Computed values

At the r2SCAN+U level, Cr2SnTeO8 (Cmmm) (at 600 K) shows a cubic forces at classical thermal displacements percent of harmonic of 18, a four phonon percent of heat carrying phonons scattering of 8 and a tunnelling percent of conductivity of 3.

At the r2SCAN + spin-orbit coupling level, electron carriers in Mg2B24C (P-4n2) shows a highest power factor over relaxation time (300 K) of 6.2 ×10¹⁰ W/(m K² s), a highest power factor over relaxation time (600 K) of 22 ×10¹⁰ W/(m K² s) and a highest power factor over relaxation time (900 K) of 41 ×10¹⁰ W/(m K² s).

At the r2SCAN + spin-orbit coupling level, BaCuScTeSe2 (Cmcm) (remark: The undoped crystal's own electrons and holes change the coefficient by 10 μV/K or more up to 10¹⁸ per cm³ at 600 K and up to 10¹⁹ at 900 K, and the second set's often at heavier doping and lower temperature too. Those values hang on the gap, and on giving electrons and holes the same relaxation time. r2SCAN usually makes a gap too narrow. HSE06 gives these bands a gap of 0.93 eV) shows a undoped Seebeck coefficient (c, 300 K) of 514 μV/K, a undoped Seebeck coefficient (c, 600 K) of 303 μV/K and a undoped Seebeck coefficient (c, 900 K) of 242 μV/K.

At the DFT-r2SCAN level, Y2Ru2O7 pyrochlore shows a vibrational free energy (50 K) of 66 meV/atom, a vibrational free energy (100 K) of 65 meV/atom, a vibrational free energy (200 K) of 56 meV/atom, a vibrational free energy (298 K) of 41 meV/atom, a vibrational free energy (600 K) of -43 meV/atom and a vibrational free energy (1000 K) of -210 meV/atom.

At the PBEsol+U level, TiNbO4 (P2_1/c) (remark: has imaginary modes) shows an electronic permittivity of 6.27, a refractive index of 2.50, a birefringence of 0.126, a reflectance below the gap of 0.184, an electronic polarisability of 10.5 Å³ per formula unit and a highest polar longitudinal frequency of 784 cm-1.

According to r2SCAN and r2SCAN+rVV10, orthorhombic perovskite BaZrS3 has a static permittivity of 62. In experiments on it, the static permittivity is 80 (distorted perovskite (GdFeO3 type), single crystal, impedance spectroscopy).

According to DFT-r2SCAN, Ni3B (Pnma) (remark: without LO-TO splitting) has a top optical phonon of 654 cm-1.

According to DFT-r2SCAN, SnSiF6 (C2/c) has a strongest infrared line of 584 cm-1, a strongest infrared line's intensity of 726 km/mol, a total infrared intensity of 3508 km/mol and a highest polar longitudinal frequency of 850 cm-1.

According to DFT-r2SCAN, Be2Sn2As3P (C2) has a volume of 22 Å³/atom.

According to HSE06 + spin-orbit coupling, electron carriers in SrPdP2O7 (Imma) (remark: The electrons are so heavy that they may hop rather than move in bands, which the calculation assumes) has a Seebeck coefficient at 300 K (doping 1e+18 per cm³) of -691 μV/K, a Seebeck coefficient at 300 K (doping 1e+19 per cm³) of -493 μV/K, a Seebeck coefficient at 300 K (doping 1e+20 per cm³) of -295 μV/K and a Seebeck coefficient at 300 K (doping 1e+21 per cm³) of -105 μV/K.

According to DFT-PBEsol, WCo7 (P-6m2) has a current weighted mean free path at 300 K of 6.9 nm and a currents spin polarisation towards the majority of 15 %.

At the DFT-r2SCAN level, KDy(CO3)2 (C2/c) shows a highest polar longitudinal frequency of 1657 cm-1.

According to HSE06 + spin-orbit coupling, Bi2O2S (I4/mmm) has a undoped carriers of each sign (900 K) of 6.6e+16 per cm³.

According to DFT-r2SCAN, Be2Sn2AsP3 (C2) (remark: signs depend on the cell's orientation) has an electrons' part of the Pockels coefficient (r61) of 0.93 pm/V, an electrons' part of the Pockels coefficient (r43) of -1.15 pm/V, an electrons' part of the Pockels coefficient (r41) of -0.66 pm/V, an electrons' part of the Pockels coefficient (r32) of -1.15 pm/V, an electrons' part of the Pockels coefficient (r12) of 0.98 pm/V and an electrons' part of the Pockels coefficient (r52) of -0.72 pm/V.

At the DFT-r2SCAN level, La2BiO5 (C2) shows a non-polar reference's energy above the crystal of 56.4 meV/atom.

According to DFT-r2SCAN, zircon-type ZrSiO4 has a compliances at 0 K (S11 + S12) of 2.68 1/TPa, a compliances at 0 K (S13) of -0.87 1/TPa and a compliances at 0 K (S33) of 2.69 1/TPa.